Calculated properties

monoclinic Sr2SiN2Cl2 (space group C2/m) | GGA-PBE | volume per atom: 23.2 Å3/atom
rhombohedral NaKTaNbO6 (space group R3) | DFT-LDA | minimum optical phonon frequency ω_min at the Γ point (imaginary modes negative): 52.07 cm⁻¹
monoclinic HfO2 | GGA-PBE | average electron effective mass: 1.27 m0
4H-SiC (space group P63mc), started as P63mc (form 1) | GGA-PBEsol | ρ_calc: 3.216 g cm⁻³ | mean nearest-neighbor separation: 1.886 Å | unit-cell parameter a: 3.080 Å | lattice parameter c: 10.08 Å | shortest Si–X distance (X any atom): 1.884 Å [expt.: density 3.21 g/cm³ (4-layer polytype, ceramic, sintered, mixed 4H/6H, powder with 0.6 wt% O), a = 3.08 Å (4H, may contain about 1 at% Al, X-ray diffraction)]
W2CoC2 (space group P4/mbm) | GGA-PBE | volume per atom: 10.2 Å3/atom
monoclinic W4S7Se (space group Pm) | GFN1-xTB (tight binding) (remark: doubtful) | average electron effective mass: 0.80 m0
trigonal Hf3Ti3Al6C10 (space group P-3m1), at the lattice parameters of Hf3V3Al6C10 | GGA-PBE | density of states within about 0.4 eV of the Fermi energy: 0.117 states/eV per atom
orthorhombic TaNbCN (space group Pmm2) | MACE-MPA-0 (machine-learned potential) | volume per atom: 11.3 Å3/atom
rhombohedral BaGeF6 (space group R-3m), biaxial ε_∥ = +0.8%, (0001) plane | WC | minimum optical phonon frequency ω_min at the Γ point (imaginary modes negative): -48.05 cm⁻¹
orthorhombic YNbO4 (space group Cmmm), P = 12 GPa | r²SCAN | volume per atom: 12.5 Å3/atom [expt.: YNbO4 (C2/c) at ambient pressure: volume 12.22 Å³/atom (diffraction)]
trigonal TaWN2 (space group P-3m1) | PET-OMat-S (machine-learned potential) | volume per atom: 10.6 Å3/atom
cubic PtCu (space group Pm-3m) | revPBE (remark: doubtful: it includes the strain energy of another functional's geometry) | relative total energy (P3m1 phase taken as zero): 17.26 meV per atom
monoclinic Pt3Cd4 (space group C2/m) | PET-OMat-S (machine-learned potential) | Voigt–Reuss–Hill shear modulus: 20.16 GPa | VRH-averaged elastic modulus E: 55.66 GPa
B11 TiAg (space group P4/nmm), at 6 GPa | DFT-LDA (remark: doubtful) | density of states within about 0.2 eV of the Fermi energy: 0.518 states/eV per atom | average band velocity magnitude at E_F: 3.409 10⁵ m/s
tetragonal ZnSnO2 (space group P4/nmm) | rev-vdW-DF2 | volume per atom: 17.1 Å3/atom
Sr2MnSnO6 (space group I4/m) | SevenNet-0 (machine-learned potential) | volume per atom: 12.7 Å3/atom
orthorhombic RuCo2TiSi8 (space group Pmmm) | DFT-LDA (remark: doubtful: it includes the strain energy of another functional's geometry) | enthalpy of formation: -0.46 eV per atom
monoclinic TiMo2SnS8 (space group C2/m), biaxial ε_∥ = -0.8%, (001) plane | GFN1-xTB (tight binding) | density of states within about 0.4 eV of the Fermi energy: 0.655 states/eV per atom | E_strained − E_unstrained: 0.428 meV per atom | average in-plane stress (tensile positive): -0.592 GPa
cubic Pd (space group Fm-3m) | r²SCAN | volume per atom: 15.1 Å3/atom [expt.: volume 14.71 Å³/atom (diffraction)]
orthorhombic HfSn3O8 (space group Pmmm), P = 3 GPa | GGA-PBE (remark: doubtful) | harmonic average of the effective mass of holes over crystal directions: 1.779 m0
cubic TiS2 (space group Fd-3m), biaxial ε_∥ = +0.75%, (001) plane | GFN1-xTB (tight binding) | volume per atom: 19.0 Å3/atom [expt.: unstrained TiS2 (C2/m): volume 39.12 Å³/atom (diffraction)]
trigonal GaBP2 (space group P3m1) | GGA-PBE | K_0: 103 GPa
Pt2SSe3, isolated sheet, under an in-plane biaxial strain of +1.2% | r²SCAN (remark: doubtful) | EA: 4.78 eV
rhombohedral LiBiSe3 (space group R-3c) | revTPSS (remark: doubtful: it includes the strain energy of another functional's geometry) | enthalpy of formation: -0.28 eV per atom
orthorhombic Sn2CSi5 (space group Cmm2), P = 1 GPa | PBE0 (remark: doubtful: the k-points may have missed a band edge, or a crossing of bands) | calculated E_g: 0.42 eV
CuTlO2 (space group R-3m) | GGA-PBE | volume per atom: 12.8 Å3/atom
rhombohedral Sb2Te3 (space group R-3m), P = 4.5 GPa | DFT-LDA | K_0: 68 GPa [expt.: Sb2Te3 (alpha, rhombohedral, R-3m) at ambient pressure: bulk modulus 36.1 GPa (powder, equation of state from earlier experiments)]
cubic La2FeAlO6 (space group Fm-3m) | MACE-MPA-0 (machine-learned potential) | K_0: 161 GPa
trigonal In5GaN6 (space group P3m1), -2% strain applied along the [11-20] axis | GGA-PBEsol | volume per atom: 14.7 Å3/atom
monoclinic Sr3Hf3Al16 (space group C2/m) | rSCAN | density of states within about 0.4 eV of the Fermi energy: 0.369 states/eV per atom
orthorhombic KScHf2O6 (space group Amm2) | TPSS (remark: doubtful) | average electron effective mass: 2.02 m0
orthorhombic SnSi2 (space group Imm2) | rev-vdW-DF2 | harmonic average of the effective mass of holes over crystal directions: 0.129 m0